Simulation summary

[EAM (force field)] A15 AuTa₃, +1.5% biaxial strain in the (110) plane: ΔE vs. the undeformed cell = 5.481 meV atom⁻¹, average in-plane normal stress (+ tensile, − compressive) = 3.075 GPa
[LDA] GeSi in Pmna, orthorhombic: lowest zone-center optical phonon frequency (negative if imaginary) = 71.61 cm-1
[PET-MAD-S 1.6 (machine-learned potential)] CHf₂N₂Zr in I4/mmm, tetragonal, -0.8% biaxial strain in the (001) plane: ΔE vs. the undeformed cell = 2.704 meV atom⁻¹, average in-plane normal stress (+ tensile, − compressive) = -4.570 GPa
[PBEsol] AlHf₄N₃ in P6₃/mmc, hexagonal: D(E) averaged from about 0.4 eV below to about 0.4 eV above EF = 0.234 states/eV per atom
[r2SCAN] CNa₂O₃ in C2/m, monoclinic, -0.75% biaxial strain in the (001) plane: average volume per atom = 11.1 Å³/atom [measured: unstrained CNa2O3 (C2/m): volume = 11.39 Å³/atom (110 K, diffraction)]
[PET-MAD-S 1.6 (machine-learned potential)] MgSTe₅Zn₅ in P3m1, trigonal: formation energy from the elements = -0.69 eV/atom
[PET-OMAD-S (machine-learned potential)] Pb₄Se₅Sn in R3̄m, rhombohedral: average volume per atom = 28.0 Å³/atom
[r2SCAN] GeSiO4 in Cmmm (remark: doubtful: two programs disagree under PBEsol): calculated band gap Eg = 3.97 eV